Simulation summary

| Formula | Space group | Case | Theory | Remark | Result | expt. |
|---|---|---|---|---|---|---|
| Sn3Ge3Se2Te4 | P1 | - | rVV10 | - | computed widest band gap in the vicinity of the Fermi level 0.396 eV; computed energy of the lowest unoccupied state relative to the highest occupied state 0.396 eV | - |
| MgY2In9 | No. 123 | neutral yttrium vacancy, 24 atoms per supercell | r2SCAN meta-GGA | - | average outward breathing displacement of the defect's nearest neighbours -0.071 Å; displacement d_max of the most displaced host atom 0.108 Å | - |
| Ca2Pd2Au3 | C2/m | (001) surface, 6.4 Å film | HSE06 hybrid DFT | doubtful: it includes the strain energy of another functional's geometry | γ_surf 1.01 J/m^2 | - |
| MnCo2InN | No. 10 | - | r2SCAN meta-GGA | not the ground state | a-axis lattice constant 3.887 Å; unit cell dimension b 3.885 Å; lattice constant c 3.905 Å | - |
| Ti3GaO6 | No. 146 | - | rMS-RPBEl | - | magnetization M 0.30 μB per atom | - |
| K2CdSiTe4 | No. 121 | - | DFT (PBEsol) | - | CBM effective mass 0.32 mₑ | - |
| stannite Cu2ZnGeS4 | No. 121 | rhenium substitutional on zinc, 1 of 5 replaced | DFT (PBEsol) | - | energy of substitution 3.45 eV | - |
| Hf2TiNbN4 | No. 119 | (100) face, 6.6 Å thin film | r2SCAN meta-GGA | - | average distance from each atom to its closest neighbor 2.127 Å; z_max − z_min of the slab's atomic positions 4.669 Å; closest atom–atom distance 2.012 Å | - |
| Cu3Nb2O8 | No. 2 | - | HSE06 hybrid DFT | not the ground state | computed bandgap 2.86 eV | Cu3Nb2O8 (P-1): band gap 2.5 eV (film, 145 nm, 295 K, UV-vis absorption edge) |
| BaMg2Ag2Ga2 | No. 166 | (10-11) face, 11.6 Å thin film | optB88-vdW | doubtful: it includes the strain energy of another functional's geometry | γ_surf 0.94 J/m^2 | - |
| 2H-SnS2 | - | - | PBEsol+D3(BJ) | - | hole eff. mass (directional harmonic avg.) 1.072 mₑ | - |
| TiCu2Al | Fm-3m | Co substituting for Al, 1 in 8 | DFT (PBEsol) | - | average DOS within approximately ±0.4 eV of the Fermi level 0.452 states/eV per atom; spin polarization P close to the Fermi level -8.42 %; largest atomic spin magnetic moment 1.146 μB | - |
| infinite-layer SrCuO2 | P4/mmm | Zn substituting for Cu, 1 in 8 | HSE06 hybrid DFT | - | average DOS within approximately ±0.4 eV of the Fermi level 0.120 states/eV per atom | - |
| BaCuAs | No. 109 | (110) face, 9.4 Å thin film | rev-vdW-DF2 | doubtful: it includes the strain energy of another functional's geometry | γ_surf 0.72 J/m^2 | - |
| BaTiF6 | No. 166 | (11-20) face, 3.7 Å thin film | HISS+SOC | - | computed bandgap 8.13 eV | - |
| BaNiGa2 | Cmcm | - | r2SCAN+rVV10 | - | average DOS within approximately ±0.2 eV of the Fermi level 0.563 states/eV per atom | - |
| CaLaCo4 | F-43m | neutral Co-on-Ca antisite, 24-atom cell | HSE12 | doubtful: the run may have ended in a false, metastable or unconverged electronic or spin state | average DOS within approximately ±0.4 eV of the Fermi level 0.388 states/eV per atom; spin polarization P close to the Fermi level -26.08 %; net spin magnetization integrated over the cell 23.72 μB; largest atomic spin magnetic moment 1.830 μB | - |
| Ba4Mg3 | No. 139 | strontium substitutional on barium (4-fold site), 1 of 20 replaced | DFT (PBEsol) | - | energy of substitution -0.01 eV | - |
| InGa3N2As2 | P3m1 | - | r2SCAN+D4 | - | computed energy of the lowest unoccupied state relative to the highest occupied state 0.000 eV | - |
| NaBe4As3 | No. 166 | neutral oxygen in an interstitial position, 32 atoms per supercell | HSE06 hybrid DFT | - | computed widest band gap in the vicinity of the Fermi level 1.291 eV; computed energy of the lowest unoccupied state relative to the highest occupied state 1.291 eV | - |
| NpSi2 | No. 15 | - | PBEsol+SOC | - | average DOS within approximately ±0.4 eV of the Fermi level 1.601 states/eV per atom; largest atomic spin magnetic moment 2.945 μB; max. abs. orbital moment on a single atom 2.647 μB | - |
| SrCo2Al9 | P6/mmm | Au substituting for Co, 1 in 4 | AM05 | doubtful: it includes the strain energy of another functional's geometry | energy of substitution 1.88 eV | - |
| Cu2ZrF8 | I422 | - | r2SCAN meta-GGA | - | volume 12.8 Å³ per atom | - |
| In3Ga4P3As4 | No. 160 | cadmium substitutional on indium (next to 4 As), 1 of 9 replaced | DFT-LDA | doubtful | net spin magnetization integrated over the cell 0.000 μB; largest atomic spin magnetic moment 0.000 μB | - |